With HSE06+D3, we obtain for KInS2 [C2/c] a cell volume per atom of 26.7 A^3/atom. Experimentally, KInS2 (C2/c) has a volume of 27.91 Å³/atom (diffraction).